Calculated properties

[r2SCAN+rVV10] rock salt GaN with Ge on 12.5% of the cation sites and compensating vacancies on 4.17% of the cation sites, stress-free, one quasi-random Ga40Ge6N48 cell (remark: not checked against measurements): lattice constant a = 4.210 Å
[DFT-PBEsol] rock-salt HfN (No. 225): lattice constant a = 4.5019 Å [expt.: a = 4.518 Å (fcc)]
[DFT-PBEsol] GaN (wurtzite), B content 8.33% of cation sites, (0001) film, in-plane biaxial strain +3%, a single quasi-random Ga44B4N48 configuration (remark: not checked against measurements): lattice constant a = 3.224 Å, lattice constant c = 5.028 Å
[DFT (r2SCAN)] orthorhombic Rh5Si3 (No. 55), axis convention c < a < b: lattice constant a = 5.346 Å, lattice constant b = 10.221 Å, lattice constant c = 3.869 Å [expt.: a = 5.32, b = 10.13, c = 3.9 Å (X-ray diffraction, on the paper's own axes)]
[hybrid DFT (HSE06)] polar o-HfO2 co-doped with cation-site Y (12.5%) and anion-site F (6.25%), stress-free, Hf28Y4O60F4 SQS supercell, one configuration (remark: not checked against measurements): lattice constant a = 5.272 Å, lattice constant b = 5.080 Å, lattice constant c = 5.117 Å
[DFT (LDA)] calcium and tantalum co-doped GaN, hexagonal BN-like polymorph with planarity enforced, 8.33% and 4.17% of cation sites respectively, stress-free, Ga42Ca4Ta2N48 SQS supercell, one configuration (remark: not checked against measurements): lattice constant a = 3.352 Å, lattice constant c = 4.630 Å
[DFT (r2SCAN)] Zn/Zr co-substituted wurtzite Al0.75Sc0.25N with cation-site fractions of 4.17% Zn and 4.17% Zr, stress-free, Al32Sc12Zr2Zn2N48 SQS supercell, one configuration (remark: not checked against measurements): lattice constant a = 3.253 Å, lattice constant c = 5.030 Å
[r2SCAN+rVV10] LaLuO3 crystallized in a perovskite lattice, (001)-oriented film under -2% biaxial strain, space group P21/m, pseudocubic setting with a ≤ b (remark: not checked against measurements): lattice constant a = 4.067 Å, lattice constant b = 4.067 Å, lattice constant c = 4.225 Å, volume per formula unit = 69.85 Å³, mean bond angle at the anions that join octahedra = 143.0 degrees, largest deviation of a cell angle from 90° = 1.6 degrees
[DFT (r2SCAN)] orthorhombic In2LaRh (No. 63), axes a < c < b: lattice constant a = 4.573 Å, lattice constant b = 10.156 Å, lattice constant c = 8.007 Å [expt.: a = 4.482, b = 10.257, c = 7.951 Å (diffraction, on the paper's own axes)]
[DFT (r2SCAN)] tetragonal Ca5Si3 (No. 140) (remark: the structure isn't fully relaxed): lattice constant a = 7.642 Å, lattice constant c = 14.754 Å [expt.: a = 7.649, c = 14.835 Å (diffraction)]
[DFT-PBEsol] rock salt AlN with Sc on 25% of the cation sites, stress-free, one quasi-random Al36Sc12N48 cell: lattice constant a = 4.171 Å
[DFT (LDA)] Ca/Si co-substituted wurtzite GaN with cation-site fractions of 16.7% Ca and 16.7% Si, (0001) film, in-plane biaxial strain -2%, a single quasi-random Ga32Ca8Si8N48 configuration (remark: not checked against measurements): lattice constant a = 3.143 Å, lattice constant c = 5.236 Å